{"compound": "trigonal Se", "space_group": "P3221", "expt.": "volume = 27.10 Å³/atom (diffraction)", "method": "PBE+D3(BJ)", "volume per atom [A^3/atom]": 24.2}